DFT results

Task: estimate the SevenNet-l3i5 (machine-learned potential) result for LiGaVS₄ in #74 (remark: without LO-TO splitting).
Answer: top zone-centre optical mode 393 cm^-1

Q: What does PBE+D3(BJ) give for ordered W₀.₅Mo₀.₅S₂ in #187 (at a pressure of 0.5 GPa) (remark: without LO-TO splitting)?
A: The top zone-centre optical mode is 468 cm^-1.

Q: What does PBEsol give for TiTaS₄ in #65 (remark: without LO-TO splitting)?
A: The top zone-centre optical mode is 427 cm^-1.

Task: estimate the PBE result for ordered Mg₀.₂₅Cd₀.₂₅Zn₀.₅O in #38 ((001) plane strained biaxially by -2.4%) (remark: without LO-TO splitting).
Answer: top zone-centre optical mode 571 cm^-1

Task: estimate the PET-MAD-S 1.6 (machine-learned potential) result for ordered Cs₀.₅Li₀.₅PbCl₃ in #123 (remark: without LO-TO splitting).
Answer: top zone-centre optical mode 264 cm^-1

Q: What does PBE+D3 give for Li₃As in #225 (remark: without LO-TO splitting)?
A: The top zone-centre optical mode is 405 cm^-1.

Task: estimate the MACE-MPA-0 (machine-learned potential) result for Fe₅Co₂ in #69 (remark: without LO-TO splitting).
Answer: top zone-centre optical mode 277 cm^-1

Q: What does PBEsol give for PtHgSi in #216 (remark: without LO-TO splitting)?
A: The top zone-centre optical mode is 170 cm^-1.

Q: What does r2SCAN give for InSbNAs in P3m1 (on the lattice of InGaNAs) (remark: doubtful; without LO-TO splitting)?
A: The top zone-centre optical mode is 420 cm^-1.

Q: What does PET-OMat-S (machine-learned potential) give for Pd₃Si₂ in #187 (remark: without LO-TO splitting)?
A: The top zone-centre optical mode is 398 cm^-1.

Task: estimate the PBEsol result for ordered CdS₀.₆Se₀.₄ in #160 (remark: without LO-TO splitting).
Answer: top zone-centre optical mode 289 cm^-1

Q: What does PET-MAD-S 1.6 (machine-learned potential) give for YAl2 in Fd-3m (+1% biaxial strain in the (001) plane) (remark: without LO-TO splitting)?
A: The top zone-centre optical mode is 352 cm^-1.

Q: What does PET-OMAD-S (machine-learned potential) give for Ca₆AuMg in #12 (remark: without LO-TO splitting)?
A: The top zone-centre optical mode is 227 cm^-1.

Task: estimate the rev-vdW-DF2 result for marcasite-type RuSb₂ (+2% biaxial strain in (001), no Poisson relaxation) (remark: without LO-TO splitting).
Answer: top zone-centre optical mode 211 cm^-1

Task: estimate the PET-OMat-S (machine-learned potential) result for MoNi in #166 (remark: without LO-TO splitting).
Answer: top zone-centre optical mode 219 cm^-1

Q: What does RPBE give for α-LiAlO₂ (-0.5% uniaxial deformation along [0001]) (remark: without LO-TO splitting)?
A: The top zone-centre optical mode is 696 cm^-1.

Task: estimate the PBE+D3(BJ) result for 2H-NbS₂ (at a pressure of 6 GPa) (remark: without LO-TO splitting).
Answer: top zone-centre optical mode 422 cm^-1
Measurements on NbS2 (3-layer polytype, R3m) at ambient pressure find a highest zone-centre phonon of 450 cm⁻¹ (Raman spectroscopy).

Q: What does MACE-MPA-0 (machine-learned potential) give for KLaZr₂O₆ in #123 (remark: without LO-TO splitting)?
A: The top zone-centre optical mode is 761 cm^-1.

Q: What does r²SCAN+rVV10 give for SnPbO₂ in #99 ((001) plane strained biaxially by -1.5%) (remark: without LO-TO splitting)?
A: The top zone-centre optical mode is 484 cm^-1.

Task: estimate the PET-OMat-S+D3(BJ) (machine-learned potential) result for TiSiO₄ in #65 (remark: without LO-TO splitting).
Answer: top zone-centre optical mode 851 cm^-1

Q: What does PBEsol give for VO₂(R) (remark: without LO-TO splitting)?
A: The top zone-centre optical mode is 696 cm^-1.
In experiments on VO2 (low-temperature phase, P21/c), the highest zone-centre phonon is 710 cm⁻¹ (infrared-active, E perpendicular to a_m, infrared spectroscopy).

Q: What does LDA give for ordered Hf₀.₂₅Zr₀.₇₅O₂ in #21 ((100) plane strained biaxially by +3%) (remark: without LO-TO splitting)?
A: The top zone-centre optical mode is 793 cm^-1.

Q: What does PET-OMat-S (machine-learned potential) give for a two-dimensional crystal of InSe (isotropic in-plane strain of +3%) (remark: without LO-TO splitting)?
A: The top zone-centre optical mode is 203 cm^-1.

Task: estimate the MACE-MPA-0 (machine-learned potential) result for CdSiCTe in #156 (remark: without LO-TO splitting).
Answer: top zone-centre optical mode 650 cm^-1